DFT results

formula & space group & system & method & result & expt. \\
\hline
Li2MgNiAs2 & I-42d & - & DFT-HSE06 & calculated direct gap Eg^dir 1.25 eV & - \\
cesium aluminum iodide CsAlI4 & Pnma, #62 & - & DFT-HSE06 & calculated direct gap Eg^dir 4.20 eV & - \\
Ba3SiTeSe4 & I4/mcm & - & DFT-HSE06 & calculated direct gap Eg^dir 2.22 eV & - \\
RbVMoO6 & Pnma & - & DFT-HSE06 & calculated direct gap Eg^dir 4.45 eV & - \\
ordered Mg0.8Hg0.2S & I4/m, #87 & - & r2SCAN+rVV10 & calculated direct gap Eg^dir 1.62 eV & - \\
zinc indium tin nitride ZnIn2SnN4 & I-4, #82 & - & DFT-HSE06 & calculated direct gap Eg^dir 0.83 eV; calculated Eg (with SOC) 0.82 eV & - \\
ZrTi3O8 & Pca21 & - & DFT-HSE06 & calculated direct gap Eg^dir 4.32 eV & - \\
K2(NO2)(NO3) & P-1 & - & DFT-HSE06 & calculated direct gap Eg^dir 4.49 eV & - \\
3C-GeC & - & - & DFT-HSE06 & calculated direct gap Eg^dir 4.49 eV; calculated Eg (with SOC) 2.37 eV & - \\
Al4GeSb2Te & I-42m, #121 & - & DFT-HSE06 & calculated direct gap Eg^dir 1.58 eV; calculated Eg (with SOC) 1.39 eV & - \\
Rb2PtTeO5 & Cmcm & - & DFT-HSE06 & calculated direct gap Eg^dir 3.09 eV & - \\
B3P2N & Cmc2_1, #36 & - & HSE06+D3 & calculated direct gap Eg^dir 2.57 eV; density 3.25 g/cm³; energy relative to competing phases 309 meV per atom & - \\
lanthanum titanium tantalum oxide LaTiTaO6 & P-31m, #162 & - & DFT-r2SCAN & calculated direct gap Eg^dir 3.76 eV & - \\
LiCaPO4 & I-4, #82 & - & DFT-HSE06 & calculated direct gap Eg^dir 8.20 eV & - \\
sodium tungsten oxide Na2W2O7 & Cmce, #64 & - & DFT-HSE06 & calculated direct gap Eg^dir 5.44 eV & - \\
BiAs3O9 & Cc, #9 & - & DFT-HSE06 & calculated direct gap Eg^dir 4.70 eV; calculated Eg (with SOC) 4.30 eV & - \\
strontium oxide SrO & P-3m1, #164 & - & DFT-r2SCAN & calculated direct gap Eg^dir 3.83 eV & SrO (NaCl type, Fm-3m): smallest direct gap 5.79 eV (single crystal, 2 K, direct gap at X point) \\
rubidium tungsten oxide Rb16W7O29 & P1, #1 & - & DFT-HSE06 & calculated direct gap Eg^dir 2.66 eV & - \\
Cs2NaSb & P63/mmc & - & HSE06+D3 & calculated direct gap Eg^dir 1.22 eV; calculated Eg (with SOC) 1.03 eV; density 4.09 g/cm³; energy relative to competing phases 14 meV per atom & - \\
SrGeO3 & P-1, #2 & - & HSEsol & calculated direct gap Eg^dir 5.50 eV; calculated Eg (with SOC) 5.40 eV; density 4.36 g/cm³; energy relative to competing phases 19 meV per atom & SrGeO3 (cubic perovskite, Pm-3m): smallest direct gap 3.5 eV, band gap 2.8 eV; SrGeO3 (triclinic, P-1): density 4.47 g/cm³ (direct density measurement) \\
TiVCo2SnBi & I-4, #82 & spin polarization neglected & DFT-r2SCAN & calculated direct gap Eg^dir 1.05 eV & - \\
As2O5Te & C2/c, #15 & - & DFT-r2SCAN & calculated direct gap Eg^dir 3.32 eV; calculated Eg (with SOC) 3.24 eV & - \\
yttrium tungsten oxide Y2WO6 & P321, #150 & - & DFT-r2SCAN & calculated direct gap Eg^dir 3.76 eV & - \\
aluminum niobium oxide AlNbO3 & P-6m2, #187 & - & DFT-HSE06 & calculated direct gap Eg^dir 2.49 eV; calculated Eg (with SOC) 1.89 eV & - \\